Calculated properties

r2SCAN meta-GGA run on ordered Mg0.6Zn0.4S0.2Te0.8 (space group Cm) finished: theoretical density = 4.234 g/cc, mean nearest-neighbour distance = 2.585 Å, lattice parameter a = 14.46 Å, unit-cell parameter b = 4.356 Å, lattice constant c = 10.68 Å, lattice parameter β (conventional cell) = 119.5 deg
r2SCAN meta-GGA run on ordered Mg0.5Hg0.5F2 (space group P4/mmm) finished: formation energy = -2.6 eV/atom
HSE06 hybrid DFT run on Ti2AlN (space group R-3m) finished: average volume per atom = 13 Å^3/atom
r²SCAN+SOC run on platinum, +0.5% (110) biaxial strain finished: average volume per atom = 15 Å^3/atom; vs expt.: unstrained Pt (Fm-3m): volume 15.08 Å³/atom (diffraction)
r²SCAN+rVV10 run on Hf2SnZrSe8 (space group P3m1) finished: reciprocal of the direction-averaged inverse hole effective mass = 0.299 mₑ
DFT (PBEsol) run on zinc-blende boron phosphide (space group F-43m) finished: average volume per atom = 12 Å^3/atom; vs expt.: volume 11.68 Å³/atom (diffraction)
r2SCAN meta-GGA run on NiRu2 (space group P-3m1) finished: average volume per atom = 13 Å^3/atom
SevenNet-l3i5 (machine-learned potential) run on Rb2AcYSe4 (space group P2/m) finished: bulk modulus K = 29 GPa
HSE06 hybrid DFT run on ordered Zr0.5Ti1.5NS (space group P3m1) finished: calculated energy gap = 0.0 eV
HSE06 hybrid DFT run on SrZrSi2O7 (space group C2), -1% (001) biaxial strain finished: calculated energy gap = 6.6 eV
PET-OMAD-S (machine-learned potential) run on VGa (space group Cmmm) finished: formation energy = -0.2 eV/atom
DFT (PBEsol) run on Cd3Cu (space group Pmm2) finished: VRH Poisson's ratio = 0.332, speed of sound (longitudinal, polycrystalline) = 3.651 km s⁻¹, transverse sound velocity vt of the polycrystalline aggregate = 1.831 km s⁻¹, Debye characteristic temperature from elastic data = 233.7 K
DFT (PBEsol) run on AsVO4 (space group I41/amd) finished: electron effective mass = 0.77 mₑ
r²SCAN+D3(BJ)-ATM run on Rb5TlC2O6F2 (space group Pm) finished: calculated minimum direct band gap = 4.399 eV
DFT (PBEsol) run on ordered CdTe0.25Se0.75 (space group P-43m) finished: theoretical density = 5.690 g/cc, mean nearest-neighbour distance = 2.667 Å, lattice parameter a = 6.194 Å, mean Te–neighbor distance (4 nearest neighbors) = 2.777 Å, mean Se–neighbor distance (4 nearest neighbors) = 2.652 Å
DFT (PBEsol) run on K2HgSnSe4 (space group I-42m), -3% biaxial strain in the (001) plane finished: energy difference ΔE with respect to the unstrained lattice = 8.261 meV atom⁻¹, mean in-plane stress σ∥ (positive = tensile) = -1.687 GPa
r2SCAN meta-GGA run on ordered Mg0.5Hg0.5S (space group R3m) finished: theoretical density = 4.939 g/cc, mean nearest-neighbour distance = 2.481 Å, lattice parameter a = 4.108 Å, lattice constant c = 19.95 Å, ⟨d⟩ from the Hg site to its 4 NNs = 2.553 Å
HSE06 hybrid DFT run on AlB3Sb2As2 (space group Cm) finished: calculated energy gap = 0.3 eV
DFT (PBEsol) run on ordered Ga0.8Al0.2P0.4As0.6 (space group R3m), +3% (0001) biaxial strain finished: average volume per atom = 23 Å^3/atom
MACE-MPA-0 (machine-learned potential) run on Ba2ScBiO6 (space group Fm-3m) finished: lowest ω_opt(Γ) (< 0 if imaginary) = -61.78 1/cm
r2SCAN meta-GGA run on Mg2ScTaO6 (space group R3), +0.75% (0001) biaxial strain finished: lattice parameter a = 5.240 Å, lattice constant c = 13.98 Å, theoretical density = 5.554 g/cc, mean nearest-neighbour distance = 2.001 Å, smallest first-neighbour distance of tantalum = 1.939 Å, maximum first-shell Ta–neighbour separation r_max = 2.067 Å
DFT (PBEsol) run on Ba2ZnH6 (space group P-3m1) finished: bulk modulus K = 46 GPa
r2SCAN meta-GGA run on La3CuSnSe7 (space group P63), uniaxial strain ∥ [11-20]: -4.5%, transverse dimensions constant finished: energy difference ΔE with respect to the unstrained lattice = 16.79 meV atom⁻¹, applied uniaxial stress (σ > 0 for tension) = -4.622 GPa
HSE06 hybrid DFT run on ZrMoNbN3 (space group P3m1) finished: bulk modulus K = 322 GPa
WC run on RuGe2 (space group C2/m) finished: average DOS within approximately ±0.2 eV of the Fermi level = 0.240 states/eV per atom
r2SCAN meta-GGA run on Fe2P2O7 (space group C2/m) finished: largest single-site spin moment (m_max) = 3.588 μB
SevenNet-0 (machine-learned potential) run on YInSe2S (space group Cc) finished: formation energy = -1.2 eV/atom
DFT (PBEsol) run on Mo2IrAl9 (space group P312) (remark: without LO-TO splitting) finished: ω_max(Γ) = 384 1/cm
r2SCAN meta-GGA run on BaPdBi2O6 (space group R3) finished: electron effective mass = 1.93 mₑ
DFT (PBEsol) run on SrLa2ZrO6 (space group R-3) finished: average volume per atom = 16 Å^3/atom
r2SCAN meta-GGA run on Al2Se3 (space group Cc), +1% biaxial strain in the (001) plane finished: maximum first-shell Al–neighbour separation r_max = 2.457 Å, perpendicular strain ε⊥ along the (001) normal = -0.356 %
DFT (PBEsol) run on Li2BaZrO4 (space group I-42m) finished: reciprocal of the direction-averaged inverse hole effective mass = 1.485 mₑ, Hill-averaged shear modulus GH = 28.20 GPa, E_Hill = 75.03 GPa, elastic stiffness c11 = 146.3 GPa, elastic stiffness c12 = 55.04 GPa